{"formula": "Ge2 Sb1 Sc1 Se5", "sg": "P3m1", "xc": "PBE0", "calculated Eg [eV]": 1.61}
{"formula": "Bi1 Sb1 Se3", "sg": "Cm", "case": "external pressure of 4.5 GPa", "xc": "PBE+D3(BJ)", "calculated Eg [eV]": 0.00}
{"formula": "SnGeSiN4", "sg": "Pm", "case": "-0.5% uniaxial strain along [100]", "xc": "DFT (PBEsol)", "calculated Eg [eV]": 1.63}
{"formula": "Al4 As1 N3", "sg": "Pmm2", "case": "in the Ga4N3As lattice", "xc": "DFT (PBE)", "calculated Eg [eV]": 0.00}
{"formula": "Mo2S3Se", "case": "sheet", "xc": "MS2", "remark": "doubtful: the gap is so narrow that the bands may be crossed or inverted", "calculated Eg [eV]": 0.05}
{"formula": "andalusite (Al2SiO5)", "case": "[001] axis strained uniaxially by +1.5%", "xc": "HSE06@PBE", "calculated Eg [eV]": 6.70, "experimental value": "unstrained Al2SiO5 (andalusite, Pnnm): band gap = 9.2 eV (300 K, normal-incidence specular reflectance)"}
{"formula": "LaBiAl2O6", "sg": "I-42m", "case": "on the lattice of LaYAl2O6", "xc": "DFT (PBEsol)", "calculated Eg [eV]": 2.56}
{"formula": "HgIn", "sg": "R-3m", "case": "+1.2% biaxial strain in the (0001) plane", "xc": "LDA (VWN)", "calculated Eg [eV]": 0.00, "experimental value": "unstrained HgIn (R-3m): band gap = 0 eV (a metal, no gap)"}
{"formula": "pyrite-type PtP2", "sg": "Pa-3", "xc": "HSE06+D3(BJ)-ATM", "calculated Eg [eV]": 1.81}
{"formula": "As1 K1 Mg1", "sg": "P4/nmm", "case": "in the KMgSb lattice", "xc": "r²SCAN0", "calculated Eg [eV]": 2.36}
{"formula": "Nb2CuAl", "sg": "Pmmm", "case": "-0.5% biaxial strain in the (001) plane", "xc": "BLYP", "calculated Eg [eV]": 0.00}
{"formula": "cubic perovskite PbHfO3", "case": "initial space group: Pm-3m", "xc": "HSEsol", "calculated Eg [eV]": 3.42, "experimental value": "PbHfO3 (perovskite, Pbam): band gap = 3.4 eV (optical measurement)"}